{"formula": "HfSSe", "sg": "P-3m1", "case": "ultrathin sheet, 1 layer", "xc": "SevenNet-l3i5+D3(BJ) (machine-learned potential)", "cleavage energy [J/m²]": 0.41}
{"formula": "2H-WSSe", "sg": "P63mc", "case": "sheet, 4 layers", "xc": "PBE+D3(BJ)", "remark": "doubtful", "electron affinity [eV]": 3.32}
{"formula": "2H-molybdenum disulfide", "case": "neutral sulfur vacancy (V(S)), 24-atom cell", "xc": "HSE06", "calculated widest gap near the Fermi level [eV]": 0.674, "calculated gap between filled and empty levels [eV]": 0.674}
{"formula": "ordered WGe0.5Si0.5(11-20) slab", "sg": "P-6m2", "case": "7.8 Å film", "xc": "PBE", "remark": "doubtful: it includes the strain energy of another functional's geometry", "surface energy [J/m²]": 2.31}
{"formula": "ClIn2Sb", "sg": "P-6m2", "case": "ultrathin sheet, 2 layers", "xc": "HSE06", "calculated band gap [eV]": 0.00}
{"formula": "I2InTl", "case": "ultrathin sheet", "xc": "HSE06", "remark": "doubtful", "ionization potential [eV]": 5.32}
{"formula": "Ge8LiN12Na3", "sg": "Cm", "xc": "PBEsol", "energy of mixing from LiGe2N3 and NaGe2N3 in the Cmc21 structure [meV/atom]": 9.726}
{"formula": "Bi2S3", "case": "Br substituting for S (3-fold site) in a sheet, 1 in 18", "xc": "MACE-MPA-0+D3(BJ) (machine-learned potential)", "substitution energy [eV]": -0.69}
{"formula": "HfSeTe", "sg": "P3m1", "case": "ultrathin sheet, 4 layers", "xc": "r²SCAN", "density of states within about 0.2 eV of the Fermi level [states/eV per atom]": 0.139}
{"formula": "AuITe(001) slab", "sg": "P21/c", "case": "10.7 Å film", "xc": "r²SCAN", "electron affinity [eV]": 4.94}
{"formula": "CuTh2(101) slab", "sg": "I4/mcm", "case": "11.1 Å film", "xc": "PBEsol", "work function [eV]": 3.27}
{"formula": "Ge2Mg6Si(100) slab", "sg": "Immm", "case": "9.1 Å film", "xc": "PBE", "electron affinity [eV]": 3.47}
{"formula": "GeSi11", "sg": "Pmm2", "case": "neutral H interstitial, 24-atom cell", "xc": "PBE", "remark": "doubtful", "net spin moment of the cell [μB]": 0.295, "largest spin moment on one atom [μB]": 0.033}
{"formula": "GePdPt3Si3", "sg": "Pm", "xc": "r²SCAN+rVV10", "density of states within about 0.4 eV of the Fermi level [states/eV per atom]": 0.256}
{"formula": "delta-titanium hydride(110) slab", "sg": "Fm-3m", "case": "7.7 Å film", "xc": "PBEsol", "density of states within about 0.2 eV of the Fermi level [states/eV per atom]": 0.485}
{"formula": "rock-salt tantalum carbide(110) slab", "sg": "Fm-3m", "case": "4.8 Å film", "observed": "TaC (Fm-3m): work function = 3.8 eV", "xc": "PBEsol", "work function [eV]": 4.32}
{"formula": "Mo3S6Te2W", "sg": "Pm", "xc": "SevenNet-l3i5+D3(BJ) (machine-learned potential)", "volume [Å³ per atom]": 19.0}
{"formula": "ordered CrCl1.5Br1.5", "sg": "R3", "xc": "MS2", "largest spin moment on one atom [μB]": 2.899}
{"formula": "K2BrI", "sg": "P4/mmm", "case": "(110) surface, 8.9 Å film", "xc": "PBE", "surface energy [J/m²]": 0.12}
{"formula": "CrPS4 (chromium thiophosphate)", "sg": "C2/m", "case": "ultrathin sheet, 2 layers", "xc": "LDA", "electron affinity [eV]": 5.17}
{"formula": "CoNbO4", "sg": "C2/m", "case": "(001) surface, 12.2 Å film", "xc": "PET-OMAD-S (machine-learned potential)", "surface energy [J/m²]": 1.11}
{"formula": "MgO4Ti2", "sg": "I41/amd", "xc": "PBEsol", "density of states within about 0.4 eV of the Fermi level [states/eV per atom]": 0.567}
{"formula": "AlGaInN5Sc2", "sg": "Cm", "xc": "vdW-DF-cx", "remark": "doubtful: it includes the strain energy of another functional's geometry", "formation energy [eV per atom]": -1.27}
{"formula": "Ge3Si2Sn(010) slab", "sg": "Cm", "case": "6.1 Å film, hydrogen-capped", "xc": "PBEsol", "electron affinity [eV]": 3.31}
{"formula": "Ca6O4SSe", "sg": "P-3m1", "xc": "HSE06", "calculated widest gap near the Fermi level [eV]": 2.106, "calculated gap between filled and empty levels [eV]": 2.106}
{"formula": "Ta3MoS8", "case": "sheet", "xc": "PBEsol", "density of states within about 0.4 eV of the Fermi level [states/eV per atom]": 0.517, "highest zone-centre vibration of the computed cell [cm⁻¹]": 393.4}
{"formula": "CoAgAl2", "sg": "P4/mmm", "case": "(110) surface, 4.0 Å film", "xc": "PBEsol", "mean distance to the nearest neighbour [Å]": 2.505, "distance between the film's outermost nuclei [Å]": 2.139, "shortest distance between two atoms [Å]": 2.406}
{"formula": "CoNiCu", "sg": "C2/m", "xc": "PBEsol", "lattice constant a [Å]": 12.85, "lattice constant b [Å]": 2.450, "lattice constant c [Å]": 4.302, "density [g/cm³]": 9.386, "mean distance to the nearest neighbour [Å]": 2.405, "β of the conventional cell [°]": 108.8}
{"formula": "In2GaPAs2", "sg": "P3m1", "case": "Si substituting for In (next to 3 As and 1 P), 1 in 8", "xc": "r²SCAN", "calculated gap between filled and empty levels [eV]": 0.000}
{"formula": "hexagonal CsMgCl3", "sg": "P63/mmc", "case": "(11-20) surface, 14.9 Å film", "xc": "PBE", "surface energy [J/m²]": 0.14}
{"formula": "OSSn(001) slab", "sg": "P213", "case": "11.5 Å film", "xc": "HSEsol", "calculated band gap [eV]": 1.95}
{"formula": "Bi2SeTe2", "sg": "R-3m", "case": "ultrathin sheet, 1 layer", "observed": "bulk Bi2SeTe2 (kawazulite, rhombohedral tetradymite-type, R-3m): band gap = 0.28 eV (295 K, infrared transmission)", "xc": "LDA", "calculated band gap [eV]": 0.87}